{"formula": "ordered InSe0.75S0.25", "sg": "P3m1, trigonal", "case": "neutral Se vacancy (V_Se) (site 2 of 3), 32-atom supercell", "xc": "vdW-DF-cx", "calculated maximum gap around the Fermi energy [eV]": 0.427, "calculated HOMO-LUMO energy gap ΔEHL [eV]": 0.427}
{"formula": "TiPdGe", "sg": "P-62m", "case": "Sb substituting for Ge (next to 6 Pd and 3 Ti), 1 in 9", "xc": "LDA", "electronic DOS in a window of about ±0.4 eV centered on the Fermi energy [states/eV per atom]": 0.637}
{"formula": "Hf3TaSe7Te", "sg": "P3m1, trigonal", "case": "Sb at the Ta position (Sb_Ta), 1 out of 4", "xc": "rVV10", "substitution energy E_sub [eV]": 1.07}
{"formula": "RuCo2NiSi8", "sg": "Cmmm, orthorhombic", "xc": "PET-OMat-S (machine-learned potential)", "Voigt–Reuss–Hill shear modulus [GPa]": 42.96, "E_Hill [GPa]": 118.2, "Poisson's ratio (Hill)": 0.376, "vL (polycrystal) [km s⁻¹]": 6.505, "vt (polycrystal) [km s⁻¹]": 2.901, "elastic Debye temperature θD [K]": 408.1}
{"formula": "wurtzite CdTe", "sg": "P63mc", "case": "neutral Te vacancy, 36-atom cell", "xc": "r2SCAN+D3(BJ)", "calculated maximum gap around the Fermi energy [eV]": 1.318, "calculated HOMO-LUMO energy gap ΔEHL [eV]": 1.318, "measured": "CdTe (P63mc): band gap 1.47 eV (film, UV-Vis absorption)"}
{"formula": "Zr2HfTiO8", "sg": "Immm", "xc": "B3LYP", "calculated band gap Eg [eV]": 4.47}
{"formula": "Cd2ZnSTe2", "sg": "Cm, monoclinic", "xc": "PBE", "V/N [Å^3/atom]": 30.3}
{"formula": "Cd2AsI", "sg": "P3m1, trigonal", "case": "freestanding sheet, layer count 2", "xc": "HSE06", "remark": "doubtful", "electron affinity (EA) [eV]": 3.65}
{"formula": "Si3CGe2", "sg": "P3m1", "case": "neutral C vacancy, 24-atom cell, from the pure elements", "xc": "optB88-vdW", "remark": "doubtful: it includes the strain energy of another functional's geometry", "defect formation energy [eV]": -1.20}
{"formula": "WMoVS6", "sg": "Cm, monoclinic", "case": "freestanding sheet, 1L", "xc": "vdW-DF-cx", "electronic DOS in a window of about ±0.2 eV centered on the Fermi energy [states/eV per atom]": 0.447}
{"formula": "ordered NaBr0.5Cl0.5(110) slab", "sg": "P4/mmm, tetragonal", "case": "14.4 Å thick film", "xc": "PBEsol", "⟨dNN⟩ [Å]": 2.841, "film thickness measured between the outermost atomic centers [Å]": 11.90, "minimum distance between any two atoms [Å]": 2.744}
{"formula": "MgCdZnO3", "sg": "P-3m1", "case": "neutral Mg vacancy, 48-atom cell, from the pure elements", "xc": "SevenNet-l3i5 (machine-learned potential)", "defect formation energy [eV]": 6.75}
{"formula": "TaNi2", "case": "slab model of the (110) surface, ≈11 Å thick, Ni → Fe substitution at the outermost Ni sites", "xc": "PBE", "electronic DOS in a window of about ±0.2 eV centered on the Fermi energy [states/eV per atom]": 0.904, "spin polarization near EF [%]": -35.20, "max. atomic spin moment ms [Bohr magnetons]": 2.007}
{"formula": "HfGeO4", "sg": "C2/c, monoclinic", "case": "neutral Ge antisite on the Hf site (Ge_Hf), 24-atom supercell", "xc": "LDA", "calculated maximum gap around the Fermi energy [eV]": 1.900, "calculated HOMO-LUMO energy gap ΔEHL [eV]": 1.900}
{"formula": "FeNiB(010) slab", "sg": "Ima2, orthorhombic", "case": "10.0 Å thick film", "xc": "vdW-DF-cx", "total magnetic moment per atom [Bohr magnetons per atom]": 0.80}
{"formula": "CrCo", "sg": "P4/mmm, tetragonal", "xc": "PBE", "V/N [Å^3/atom]": 10.8}
{"formula": "Co(111) slab", "sg": "Fm-3m, cubic", "case": "16.1 Å thick film", "xc": "PBEsol", "specific surface energy [J m⁻²]": 2.48, "measured": "Co (Fm-3m): mean surface energy 1.95 J/m² (solid-vapour, near melting point)"}
{"formula": "m-HfO2(010) slab", "case": "10.4 Å thick film", "xc": "AM05", "ionization potential [eV]": 3.44}
{"formula": "Ti2CO", "sg": "R-3m", "case": "(10-10) surface, 5.2 Å film", "xc": "PBEsol", "⟨dNN⟩ [Å]": 1.956, "film thickness measured between the outermost atomic centers [Å]": 4.263, "minimum distance between any two atoms [Å]": 1.915}
{"formula": "NiCoAl(110) slab", "sg": "F-43m, cubic", "case": "5.8 Å thick film", "xc": "MACE-MPA-0 (machine-learned potential)", "specific surface energy [J m⁻²]": 1.44}
{"formula": "ordered GaSe0.875S0.125", "sg": "Cm, monoclinic", "xc": "PBE+D3(BJ)", "mh* (harmonic average over directions) [m₀]": 0.226}
{"formula": "WMoSi4", "sg": "Cmmm", "case": "(010) surface, 15.7 Å film", "xc": "PBEsol", "specific surface energy [J m⁻²]": 2.72}
{"formula": "ordered W0.5Mo0.5Se2", "sg": "Pmmn, orthorhombic", "case": "freestanding sheet, layer count 2", "xc": "HSE06", "calculated band gap Eg [eV]": 1.70, "measured": "W0.5Mo0.5Se2 (monolayer, P63/mmc): optical gap 1.63 eV (monolayer, 12 K, photoluminescence)"}
{"formula": "MnCu5(001) slab", "sg": "P2/m, monoclinic", "case": "12.7 Å thick film", "xc": "PBEsol", "remark": "doubtful: it includes the strain energy of another functional's geometry", "specific surface energy [J m⁻²]": 1.90}